DFT results

crystal; symmetry; expt.; theory; cell volume per atom [Å³/atom]
VTiTa2O8; Cm; -; SevenNet-l3i5 (machine-learned potential); 13.5
NbTaLi2O6; R-3; -; PBE; 10.8
AlScY2N4; Cm; -; PBE; 12.7
PbSiC2; P3m1; -; PBE; 14.3
PdS; P4_2/mmc; PdS (P42/m): volume = 17.07 Å³/atom (diffraction); PET-OMat-S (machine-learned potential); 19.3
Ge8SnSi; Cm; -; PET-MAD-S 1.6 (machine-learned potential); 23.7
Zn2Ag; P6_3/mmc; -; LDA; 14.2
MoReP2I2; Pmc2_1; -; rev-vdW-DF2; 22.1